First-principles data

compound & symmetry & system & method & remark & result & experimental value \\
\hline
defect chalcopyrite ZnGa2S4 & I-4 & on the r2SCAN structure & B3LYP & - & computed band gap 3.80 eV & - \\
gray Se & - & - & DFT (r2SCAN) & - & static dielectric constant 8.7 & static permittivity 8.5 (hexagonal, 300 K) \\
Ca2N & R-3m & - & rVV10 & - & volume 23.7 Å³/atom & volume 24.02 Å³/atom (298 K, diffraction) \\
Cr2(SO4)3 & R-3 & - & rVV10 & - & spin moment of Cr 2.35 μB & - \\
ReO3-type ScF3 & - & - & SCAN & - & volume 16.2 Å³/atom & volume 16.15 Å³/atom (300 K, diffraction) \\
chalcopyrite AgAlTe2 & - & - & MS2 & - & formation energy -0.36 eV/atom & - \\
Sc3CrO6 & R-3 & - & BLYP & the highest polar mode's & TO phonon at Γ 592 cm⁻¹ & - \\
thiospinel CuRh2S4 & - & - & DFT (r2SCAN) & - & transverse speed of sound 2.56 km/s; Debye temperature 334 K & - \\
CeSn3 & Pm-3m & - & optB86b-vdW & - & bulk modulus 63 GPa & bulk modulus 55 GPa \\
spinel CdCr2O4 & Fd-3m & - & hybrid DFT (HSE06) & in its own antiferromagnetic order & net magnetic moment 0.00 μB/atom & - \\
zinc-blende CuCl & F-43m & - & r2SCAN+D4 & - & bulk modulus 60 GPa & bulk modulus 39.3 GPa (sphalerite) \\
CeCoIn5 & P4/mmm & - & optB86b-vdW & - & volume 22.6 Å³/atom & volume 22.80 Å³/atom (diffraction) \\
alpha-CaB4O7 & - & - & DFT (r2SCAN) & - & computed least direct gap 6.37 eV & - \\
zinc-blende BeSe & F-43m & - & HSE06+D3 & - & computed least direct gap 5.76 eV & smallest direct gap 5.5 eV (zincblende, direct gap at zone centre) \\
beta-AgI & - & - & BLYP & - & computed least direct gap 1.32 eV & band gap 2.8 eV (wurtzite, 300 K) \\
PbHfO3 & Pbam & - & r2SCAN0 & of the electrons alone, at long wavelengths & refractive index 2.23; birefringence 0.0335 & - \\
LaIn3 & Pm-3m & - & vdW-DF-cx & - & formation energy -0.52 eV/atom & formation enthalpy -209 kJ/mol (AuCu3 type, 298 K, calorimetry) \\
monoclinic CuF2 & P21/c & - & optB88-vdW & - & spin moment of Cu 0.62 μB & ordered moment 0.75 μB (for Cu, at 1.9 K, by neutron diffraction, on a powder) \\
Th2S3 & Pnma & - & HSEsol & - & lattice constant a 10.754 Å; lattice constant b 3.896 Å; lattice constant c 10.777 Å & a = 10.99, b = 3.96, c = 10.85 Å (diffraction, on the paper's own axes) \\
KAg2SbS3 & P-1 & - & DFT (r2SCAN) & - & formation energy -0.55 eV/atom & - \\
Zn2MoO4(TeO3) & P21 & on the r2SCAN structure & LC-ωPBE & - & computed least direct gap 10.14 eV & - \\
romarchite (SnO) & - & - & revPBE & - & volume 20.5 Å³/atom & volume 17.48 Å³/atom (diffraction) \\
α-CaSiN2 & - & - & AM05 & - & lattice constant a 5.115 Å; lattice constant b 10.177 Å; lattice constant c 14.784 Å & a = 5.123, b = 10.207, c = 14.823 Å (150 K, diffraction, on the paper's own axes) \\
zircon-type YCrO4 & - & - & PBE+D3 & D3 may have made this false & net magnetic moment 0.17 μB/atom & - \\
laurite (RuS2) & - & - & LAK & - & lattice constant a 5.731 Å & a = 5.609 Å \\
γ-CuBr & - & - & DFT (PBEsol) & - & isotropic shear modulus 12.8 GPa; isotropic Young's modulus 35.5 GPa; isotropic Poisson's ratio 0.392; elastic constant C11 64.2 GPa; elastic constant C12 50.1 GPa; elastic constant C13 50.1 GPa & C11 43.5 GPa, C12 34.9 GPa \\
K4Nb6O17 & Pna2_1 & - & MS2 & - & formation energy -2.64 eV/atom & - \\
rock-salt LiH & - & - & BLYP & - & elastic constant C33 70.5 GPa; elastic constant C44 50.7 GPa; elastic constant C66 50.7 GPa & C44 42.4 GPa (single crystal, ultrasonic sound velocity) \\
GdScS3 & Pnma & - & DFT (r2SCAN) & - & volume 21.6 Å³/atom & volume 21.24 Å³/atom (diffraction) \\
C15 ZrV2 & - & - & vdW-DF-cx & - & lattice constant a 7.266 Å & a = 7.416 Å (MgCu2 type) \\
antifluorite Na2Se & Fm-3m & - & DFT (r2SCAN) & - & formation energy -1.27 eV/atom & formation enthalpy -341.4 kJ/mol (298 K) \\
δ-CsPbI3 & - & - & DFT (PBEsol) & - & formation energy -1.01 eV/atom & formation enthalpy -538.9 kJ/mol (solution calorimetry in DMSO) \\